Simulation summary

Pb2MoO5 [I4mm] | HSE | formation energy per atom -1.57 eV per atom [measured: Pb2MoO5 (C2/m): formation enthalpy = -1274 kJ/mol (298.15 K, solution calorimetry)]
BiS2 [C2/c, no. 15] | SevenNet-l3i5 (machine-learned potential) | formation energy per atom -0.21 eV per atom